Calculated properties

Br2 Cl1 Lu1 (space group C2/m) by HSE06+D3(BJ) -> calculated energy band gap 5.3 eV
dipotassium ditelluride (112̄0) (space group P6₃/mmc), film thickness 5.6 Å by DFT-HSE06 -> γ_surf 0.2 J/m^2
CaRhSn2, (001) film, about 15 Å thick, with Ga for the outermost Sn by rVV10 -> DOS near EF (about ±0.2 eV) 0.434 states/eV per atom
ScCuS2 (space group P3m1) by DFT-HSE06 -> B0 83 GPa
Au1 Cu2 Zn1 (110) (space group Pmm2), film thickness 6.5 Å by DFT-HSE06 -> electron work function 4.7 eV
vanadium(IV) selenide (space group P6₃/mmc) by r²SCAN+D3(BJ)-ATM -> DOS near EF (about ±0.4 eV) 0.491 states/eV per atom, spin polarization P close to the Fermi level 44.16 %, largest on-site spin moment 1.226 μB
Al2 Ga1 N3 (space group P31m), substitutional C impurity at the N site (next to 2 Al and 2 Ga), 1 out of 18 by mBEEF -> calculated width of the largest electronic gap close to EF 2.869 eV, calculated energy gap between occupied and unoccupied states 0.305 eV [measured: Al2 Ga1 N3 (alloy, P63mc): band gap 4.87 eV (film, optical transmittance and reflectance)]
C1 N2 Nb6, (101̄0)-cut slab, around 9 Å in thickness, indices relative to the ordered structure's axes, outermost Nb exchanged for W by DFT-HSE06 -> calculated energy band gap 0.0 eV
Mg1 Sn5 (101̄0) (space group P6̄2m), film thickness 14.8 Å by rev-vdW-DF2 (remark: doubtful) -> DOS near EF (about ±0.2 eV) 0.455 states/eV per atom
Au1 Bi2 In8, (100)-cut slab, around 8 Å in thickness, indices relative to the ordered structure's axes, outermost In exchanged for Ag by DFT-r2SCAN -> electron work function 4.0 eV
K2 O6 Ru1 Sc1 (space group Fm3̄m), substitutional La impurity at the Sc site, 1 out of 4 by rev-vdW-DF2 (remark: doubtful: it includes the strain energy of another functional's geometry) -> energy of substitution 2.4 eV
ZnIr2Sn2 (space group P-3m1), (0001) surface, 11.0 Å film by r²SCAN+rVV10 -> γ_surf 1.0 J/m^2